{"compound": "MgSr", "space_group": "Pm-3m", "method": "PBE", "mass per unit volume [g cm⁻³]": 2.533, "mean nearest-neighbor separation [angstrom]": 3.625, "lattice parameter a [angstrom]": 4.186, "⟨d⟩ from the Mg site to its 8 NNs [angstrom]": 3.625}
{"compound": "CuInW2O8", "space_group": "C2/c", "method": "PET-OMAD-S (machine-learned potential)", "mean atomic volume [Å3/atom]": 11.5, "experiment": "volume 11.68 Å³/atom (diffraction)"}
{"compound": "RbNb4O5F", "space_group": "P4/mmm", "method": "r2SCAN", "ΔHf [eV/atom]": -2.59}
{"compound": "ordered GeS1.75Se0.25", "space_group": "R3m", "method": "PBE", "ΔHf [eV/atom]": -0.17}
{"compound": "Li3AlH6", "space_group": "R-3", "system": "+3% uniaxial strain along [0001], other dimensions held", "method": "PBEsol", "wavenumber of the lowest-lying optical phonon at the Brillouin zone centre (negative if imaginary) [cm^-1]": 184.2, "one-third of the trace of the high-frequency dielectric tensor": 3.946, "zero-frequency electronic refractive index (directional average)": 1.986, "linear birefringence (e-ray index minus o-ray index)": -0.034}
{"compound": "GeSb2SeTe3", "system": "2D sheet", "method": "PBE0@PBE", "remark": "doubtful", "ionization energy [eV]": 5.53}
{"compound": "BNi3", "space_group": "Pnma", "system": "+2.4% uniaxial strain along [010]", "method": "r2SCAN", "d_max from B to its first coordination shell [angstrom]": 2.331, "average transverse strain [%]": -0.804}
{"compound": "B2Te5", "space_group": "I4/m", "method": "AM05", "me* [m_e]": 0.31}
{"compound": "Ba2H6Zn", "space_group": "I4/mmm", "method": "PBEsol", "mass per unit volume [g cm⁻³]": 4.891, "mean nearest-neighbor separation [angstrom]": 2.139, "lattice parameter a [angstrom]": 4.011, "lattice constant c [angstrom]": 14.61, "⟨d⟩ from the Ba site to its 8 NNs [angstrom]": 2.709}
{"compound": "B2NSb", "space_group": "R3m", "method": "PBEsol", "mass per unit volume [g cm⁻³]": 5.512, "mean nearest-neighbor separation [angstrom]": 1.774, "lattice parameter a [angstrom]": 3.194, "lattice constant c [angstrom]": 16.10, "⟨d⟩ from the Sb site to its 4 NNs [angstrom]": 2.183}
{"compound": "Hf3VFe2Si6", "space_group": "Immm", "method": "PBE", "magnetic moment [μ_B/atom]": 0.14}
{"compound": "hexagonal TeZn", "space_group": "P63mc", "system": "at 4 GPa", "method": "PBEsol", "static dielectric constant ε0": 10.3, "experiment": "TeZn (F-43m) at ambient pressure: static permittivity 10.1 (300 K)"}
{"compound": "Al4As2NP", "space_group": "Cm", "method": "r²SCAN+rVV10", "me* [m_e]": 0.23}
{"compound": "La2Na2O10Zr3", "space_group": "I4/mmm", "system": "on the lattice of Na2La2Ti3O10", "method": "r²SCAN+D3(BJ)", "remark": "doubtful", "harmonic average of the effective mass of holes over crystal directions [m_e]": 1.470}
{"compound": "BaO2", "space_group": "Pnma", "system": "at 3 GPa", "method": "r2SCAN", "d_max from O to its first coordination shell [angstrom]": 1.463, "volume change [%]": -3.931}
{"compound": "TaNbCo6", "space_group": "P4/mmm", "method": "PBE", "density of states within about 0.2 eV of the Fermi energy [states/eV per atom]": 0.875}